Calculated properties

PW91 gives a (010)-oriented surface of ordered WSi1.5Ge0.5 in Amm2 (film thickness 6.9 Å) a work function of 4.39 eV.
GGA-PBE predicts that a (100)-oriented surface of Ni2LaP2 in I4/mmm (film thickness 8.0 Å) has a work function of 3.88 eV.
GGA-PBE predicts that a (001)-oriented surface of CuMgAs in P4/nmm (film thickness 6.3 Å) (remark: doubtful) has a work function of 3.40 eV.
SCAN gives a sheet of carbon in R-3m (layer count 2) (remark: doubtful) a work function of 4.30 eV. Experimentally, C (graphene, P63/mmc) has a work function of 4.6 eV (monolayer).
GGA-PBEsol predicts that a (110)-oriented surface of VNb2CN2 in I4/mmm (film thickness 8.6 Å) has a work function of 3.51 eV.
DFT-LDA predicts that the (10-10) surface of WMo2 in P-3m1 (7.7 Å film) has a work function of 4.11 eV.
DFT-LDA predicts that a (001)-oriented surface of molybdenum (film thickness 4.7 Å) has a work function of 4.44 eV. Measurements on it find a work function of 4.4 eV (single crystal, (001) face).
GGA-PBEsol predicts that a (010)-oriented surface of chromium(II) fluoride in P21/c (film thickness 4.6 Å) has a work function of 4.86 eV.
GGA-PBEsol predicts that a (11-20)-oriented surface of WC-type molybdenum mononitride (film thickness 8.5 Å) has a work function of 4.39 eV. As measured, MoN (phase not stated) has a work function of 5.33 eV (capacitor top electrode material).
GGA-PBEsol gives the (010) surface of Th2SiGe in Pmc21 (5.9 Å film) a work function of 3.27 eV.
GGA-PBEsol gives the (010) surface of TiW in Cmmm (11.3 Å film) a work function of 4.72 eV.
GGA-PBEsol gives the (010) surface of Hf4ZrN5 in Immm (4.5 Å film) a work function of 2.75 eV.
DFT-LDA gives a (010)-oriented surface of ordered NiGe0.5Si0.5 in Pmc21 (film thickness 11.2 Å) a work function of 4.49 eV.
PW91 gives the (010) surface of TiIrO4 in P21/c (4.6 Å film) a work function of 6.25 eV.
PBE+D3(BJ) gives an antimony atom occupying a selenium lattice site in a sheet of ordered AlSe0.5S0.5 (1/9 substitution) (remark: doubtful) a work function of 5.34 eV.
GGA-PBEsol gives a (101)-oriented surface of CuAl in P4/mmm (film thickness 10.7 Å) a work function of 4.51 eV.